formula; space group; lab value; method; result
Ca3 Mn2 O8 Sr1; P4mm; -; HSE; theoretical least direct gap 2.48 eV
N1 Pd1 Ti2 Zr1; P4/mmm; -; r²SCAN; "mean Bader charge (Zr) 1.62 e; mean Bader charge (Ti) 1.35 e; mean Bader charge (Pd) -2.24 e; mean Bader charge (N) -2.07 e"
Cr1 Fe4 Li1 O8; C2/m; -; r²SCAN+U; "electron density of states mass 2.0 m_e; effective density of conduction states at 300 K 7.2e+19 per cm³; distance to the next conduction band of its spin 0.21 eV; distance to the conduction bottom of the other spin 0.57 eV; hole mass 4.3 m_e; hole density of states mass 3.8 m_e"
C12H8CuIN2; P-1; volume 11.80 Å³/atom (293 K, diffraction); r²SCAN+rVV10; volume 11.3 Å³/atom